LiCaSi2 (Pnma): theory against experiment

Volume: calculated: r²SCAN 20.1 Å³/atom; r²SCAN+rVV10 19.93 Å³/atom; PBE 20.08 Å³/atom | experiment: 20.26 Å³/atom (diffraction)